* tetragonal SrZnPF (No. 129): SevenNet-0+D3(BJ) (machine-learned potential) average volume per atom 17.7 Å³ per atom [experiment: volume 18.31 Å³/atom (diffraction)]